Al2AsInN2 (space group Cm), S at the N position (SN) (site 1 of 4), 1 in 12 by optB88-vdW (remark: doubtful: it includes the strain energy of another functional's geometry) => substitution energy E_sub -0.12 eV
GaAlP2 (space group R-3m), (11-20) surface, 9.6 Å film by r2SCAN => mean nearest-neighbour distance 2.279 Å, film thickness measured between the outermost atomic centers 8.078 Å, shortest interatomic distance 2.187 Å
ZrGa2Al3 (space group C2/c), (001) surface, 15.6 Å film by r2SCAN+SOC => surface energy per unit area 0.79 J m⁻²
Al4Cu3Mn (space group P4/mmm), neutral vacant Cu site (VCu) (8-fold site), 32-atom cell, from the pure elements by r2SCAN+rVV10 (remark: doubtful: it includes the strain energy of another functional's geometry) => defect formation energy 0.20 eV
Al2Mo4TaW(11-20) surface (space group R-3m), 8.9 Å film by HSE06 => vacuum work function 4.65 eV
GeYZr(001) surface (space group I4/mmm), 7.9 Å film by r2SCAN+SOC => surface energy per unit area 0.89 J m⁻²
Al3NiSc3Si2 (space group P-62m) by PET-OMat-S (machine-learned potential) => mean atomic volume 16.7 Å^3/atom
In3GaAs4 (space group Amm2) by GW (G₀W₀@HSE06) => computed E_gap 0.67 eV; vs experiment: In3GaAs4 (alloy, F-43m): band gap = 0.57 eV (13 K, photoluminescence)
Al3As5Ga3N (space group Pm) by optB88-vdW => DOS near EF (about ±0.4 eV) 0.027 states/eV per atom
Cu3Sn (space group P6_3/mmc) by LDA => DOS near EF (about ±0.4 eV) 0.255 states/eV per atom
CoMn2Ni5 (space group P4/mmm) by PBEsol+DMFT => maximum dynamically screened moment of a d shell in the paramagnetic state 3.450 μ_B, largest instantaneous d-shell moment m_inst 3.627 μ_B
CdHgMgTe3(010) surface (space group Cm), 9.2 Å film by r2SCAN+rVV10 => CBM depth below vacuum 3.80 eV
GeSiC (space group Cm), (010) surface, 5.0 Å film by optB88-vdW => vacuum work function 4.73 eV
FeIr4Zn, (110)-oriented slab, about 8 Å thick by PBEsol (remark: not the ground state) => vacuum work function 5.27 eV
NpIrSn (space group P-62m), Ga substituting for Sn, 16.7% Ga by PBEsol => a-axis lattice constant 7.219 Å, c-axis lattice parameter 3.984 Å, avg. dopant–NN distance (4 neighbors) 2.657 Å, atomic volume change ΔΩ/Ω0 -1.772 %
ordered In0.2Al0.8As0.8Sb0.2 (space group Imm2) by r2SCAN => mean atomic volume 25.1 Å^3/atom